DFT results

[PBE] rhombohedral Ni₃S₂: ΔHf = -0.38 eV atom⁻¹ [experiment: formation enthalpy -216 kJ/mol, or -0.4477 eV/atom (298.15 K, high-temperature oxide-melt solution calorimetry)]
[SevenNet-0+D3(BJ) (machine-learned potential)] ZnIn₂Se₄ (space group Aem2): ΔHf = -0.58 eV atom⁻¹
[PBE] RuCoPtNi (space group Pmmm) (remark: not the ground state; doubtful: it includes the strain energy of another functional's geometry): ΔHf = 0.12 eV atom⁻¹
[LDA] Y₂Ti₂O₃S₃ (space group P4̄m2) (remark: doubtful: it includes the strain energy of another functional's geometry): ΔHf = -2.47 eV atom⁻¹
[PW91] Ni9Pt2Pd (space group P4/mmm) (remark: doubtful: it includes the strain energy of another functional's geometry): ΔHf = -0.03 eV atom⁻¹
[LDA] Y₂Sc₃N₅ (space group R3̄m) (remark: doubtful: it includes the strain energy of another functional's geometry): ΔHf = -2.46 eV atom⁻¹
[TPSS] MoNbTe₄ (space group P6̄m2) (remark: doubtful: it includes the strain energy of another functional's geometry): ΔHf = -0.34 eV atom⁻¹
[PBE+U] CaFeF₄ (space group I4/mcm): ΔHf = -3.38 eV atom⁻¹
[PBE] ZnAl₆SnN₈ (space group Pm): ΔHf = -1.01 eV atom⁻¹
[MS2] Fe₃CoMn₂ (space group P3m1) (remark: doubtful: it includes the strain energy of another functional's geometry): ΔHf = 0.26 eV atom⁻¹
[PBEsol] AlPN₂ (space group Pmma) (remark: doubtful: it includes the strain energy of another functional's geometry): ΔHf = -0.21 eV atom⁻¹
[PBE+U] K₃CrV₂O₈ (space group P3̄m1): ΔHf = -2.39 eV atom⁻¹
[PBEsol] Ge₂TiSiN₄ (space group I4̄): ΔHf = -0.34 eV atom⁻¹
[PBE] Cr₃NiAl₂C (space group Fd3̄m): ΔHf = -0.21 eV atom⁻¹
[MACE-MPA-0 (machine-learned potential)] ordered ScIn₀.₅Al₀.₅O₃ (space group R3): ΔHf = -3.02 eV atom⁻¹
[PET-OMat-S (machine-learned potential)] ordered Zr₀.₇₅Ti₀.₂₅Ga₀.₂₅Al₀.₇₅ (space group Pm): ΔHf = -0.44 eV atom⁻¹
[PBEsol] LiBiS₃ (space group R3̄c): ΔHf = -0.19 eV atom⁻¹
[PBE] CuSnO2 (space group I4mm): ΔHf = -0.86 eV atom⁻¹
[MACE-MPA-0 (machine-learned potential)] AuAlOSe (space group Pmm2) (remark: doubtful: it includes the strain energy of another functional's geometry): ΔHf = -0.92 eV atom⁻¹
[LDA] Zn₂PbSb (space group Pm) (remark: doubtful: it includes the strain energy of another functional's geometry): ΔHf = 0.17 eV atom⁻¹
[PBEsol] AuInS₂ (space group P3m1): ΔHf = -0.23 eV atom⁻¹
[PBEsol] ZnSnO3 (space group R3c): ΔHf = -1.46 eV atom⁻¹
[LDA] Ge₂BiAlS₅ (space group P3m1) (remark: doubtful: it includes the strain energy of another functional's geometry): ΔHf = -0.55 eV atom⁻¹
[MS2] MoFeB (space group P6̄2m) (remark: doubtful: it includes the strain energy of another functional's geometry): ΔHf = -0.36 eV atom⁻¹